{"compound": "BaPtN", "space_group": "P4₂/mmc, #131", "method": "r2SCAN-L", "density of states within about 0.2 eV of the Fermi level [states/eV per atom]": 0.318}
{"compound": "C14H10N4O4", "space_group": "P-1", "method": "r2SCAN+rVV10", "volume [Å³/atom]": 10.0, "measured": "volume 10.53 Å³/atom (298 K, diffraction)"}
{"compound": "WTiSi₂C₄", "space_group": "P3m1, #156", "system": "ordering with P3m1 symmetry, 30% of pairs unlike", "method": "PBEsol+DMFT", "calculated band gap [eV]": 0.00}
{"compound": "IrAgZnGa", "space_group": "F4̄3m, #216", "method": "DFT (PBEsol)", "elastic constant C44 [GPa]": 80.65, "Poisson's ratio (Hill average)": 0.410}
{"compound": "AlB₃P₃As", "space_group": "Cm, #8", "method": "GFN1-xTB (tight binding)", "mean electron effective mass [m_e]": 0.11}
{"compound": "NaLiTa₂S₄", "space_group": "P3̄m1, #164", "method": "r2SCAN meta-GGA", "elastic constant C13 [GPa]": 38.97, "elastic constant C33 [GPa]": 147.4, "elastic constant C44 [GPa]": 49.08, "Poisson's ratio (Hill average)": 0.222, "longitudinal speed of sound in a polycrystal [km/s]": 5.146, "transverse speed of sound in a polycrystal [km/s]": 3.077}
{"compound": "LuAu₂", "space_group": "P6/mmm, #191", "system": "+1.2% strain applied along the [0001] axis", "method": "r2SCAN meta-GGA", "lowest optical phonon at the zone centre (negative if imaginary) [cm⁻¹]": 48.65}
{"compound": "KZn₄As₃", "space_group": "P4/mmm, #123", "method": "PET-OMat-S (machine-learned potential)", "shear modulus (Hill average) [GPa]": 12.60, "Young's modulus (Hill average) [GPa]": 32.85, "elastic constant C11 [GPa]": 70.71, "elastic constant C12 [GPa]": 9.48, "elastic constant C13 [GPa]": 15.13, "elastic constant C33 [GPa]": 38.09}
{"compound": "Sc₄AsTeSeS", "space_group": "P2/m, #10", "method": "r2SCAN meta-GGA", "volume [Å³/atom]": 20.9}
{"compound": "Ba₂UZnO₆", "space_group": "Fm3̄m, #225", "system": "(001) plane strained biaxially by +4.5%", "method": "EV93", "calculated smallest direct gap [eV]": 1.688}
{"compound": "CoIn8", "space_group": "P-62m", "system": "+0.75% biaxial strain in the (0001) plane", "method": "MS-B86bl", "density of states within about 0.2 eV of the Fermi level [states/eV per atom]": 0.440}
{"compound": "Zr₂NiGeSi", "space_group": "C2/m, #12", "system": "(001) plane strained biaxially by -2.4%", "method": "DFT (PBEsol)", "volume [Å³/atom]": 15.6}
{"compound": "Ag₈In₂SnPbSb₄", "space_group": "Cmmm, #65", "method": "DFT-LDA", "remark": "doubtful", "density of states within about 0.4 eV of the Fermi level [states/eV per atom]": 0.331}
{"compound": "YScCO", "space_group": "P6₃mc, #186", "method": "SevenNet-l3i5 (machine-learned potential)", "bulk modulus [GPa]": 121}
{"compound": "BaRhSO₆", "space_group": "P312, #149", "method": "r2SCAN meta-GGA", "lattice constant a [Å]": 4.936, "lattice constant c [Å]": 5.703, "density [g/cm³]": 5.082, "mean distance to the nearest neighbour [Å]": 1.820, "shortest distance from Ba to its first shell of neighbours [Å]": 2.656, "longest distance from Ba to its first shell of neighbours [Å]": 2.656}
{"compound": "Ba₃Nb₂TiO₉", "space_group": "P3̄m1, #164", "system": "at a pressure of 20 GPa", "method": "PET-OMAD-S (machine-learned potential)", "volume [Å³/atom]": 12.1}